DFT results

Co3CuN (Pm-3m, #221), substitutional B on the N site (B_N), 1 of 8 replaced by r2SCAN -> length of lattice vector a 3.735 angstrom, avg. dopant–NN distance (6 neighbors) 1.885 angstrom, change in average atomic volume 0.801 %
NbS8Sn2V (P2/m, #10), substitutional Se on the S site (Se_S) (site 2 of 4), 1 of 16 replaced by r2SCAN+D3(BJ) -> length of lattice vector a 6.192 angstrom, cell parameter along the b axis 3.540 angstrom, c 11.71 angstrom, avg. dopant–NN distance (3 neighbors) 2.626 angstrom, change in average atomic volume 1.433 %
Ag2BaGeSe4 (I222, #23) by r2SCAN -> length of lattice vector a 7.045 angstrom, cell parameter along the b axis 7.389 angstrom, c 8.335 angstrom [experiment: a = 7.058, b = 7.263, c = 8.253 Å (single crystal, single-crystal X-ray diffraction, on the paper's own axes)]
Ti4AlN3 (P63/mmc), Ta substituting for Al, 25% Ta by r2SCAN -> length of lattice vector a 2.978 angstrom, c 23.65 angstrom, avg. dopant–NN distance (12 neighbors) 2.991 angstrom, change in average atomic volume 0.926 %
BrCClN2Sr2 (Cm, #8) by HSE06 -> length of lattice vector a 9.785 angstrom, cell parameter along the b axis 4.313 angstrom, c 7.476 angstrom
AgAsGa2Se2 (F222, #22) by PBEsol -> length of lattice vector a 5.637 angstrom, cell parameter along the b axis 5.640 angstrom, c 18.00 angstrom, density 5.573 g/cm3, mean nearest-neighbour (NN) spacing 2.471 angstrom, average distance between Se and its 4 nearest neighbours 2.524 angstrom
CoHfInNi (F-43m, #216) by r2SCAN -> length of lattice vector a 6.259 angstrom, density 11.13 g/cm3, mean nearest-neighbour (NN) spacing 2.710 angstrom, average distance between Hf and its 8 nearest neighbours 2.710 angstrom
In2MgRu (Cmcm, #63), substitutional Fe on the Ru site (Fe_Ru), 1 of 6 replaced by r2SCAN -> length of lattice vector a 3.301 angstrom, cell parameter along the b axis 10.73 angstrom, c 8.828 angstrom, avg. dopant–NN distance (11 neighbors) 2.932 angstrom, change in average atomic volume -0.289 %
AsBeHSr (P3m1, #156) by r2SCAN -> length of lattice vector a 3.999 angstrom, c 4.721 angstrom
Al3As3InSb (C2, #5) by r2SCAN -> length of lattice vector a 8.359 angstrom, cell parameter along the b axis 11.82 angstrom, c 4.175 angstrom
I4Na2Sn (Cmmm, #65) by PBEsol -> length of lattice vector a 9.042 angstrom, cell parameter along the b axis 12.81 angstrom, c 4.495 angstrom, density 4.287 g/cm3, mean nearest-neighbour (NN) spacing 3.174 angstrom, average distance between I and its 4 nearest neighbours 3.185 angstrom
Co3Fe2Mn (Cmmm, #65) by r2SCAN -> length of lattice vector a 2.857 angstrom, cell parameter along the b axis 4.073 angstrom, c 11.98 angstrom, density 8.185 g/cm3, mean nearest-neighbour (NN) spacing 2.443 angstrom, closest atom–atom distance 2.431 angstrom